Task: estimate the HSE06 result for cubic NpOs$_2$ [Fd-3m].
Answer: volume 17.9 Å³/atom
In experiments on NpOs2 (Fd-3m), the volume is 17.78 Å³/atom (diffraction).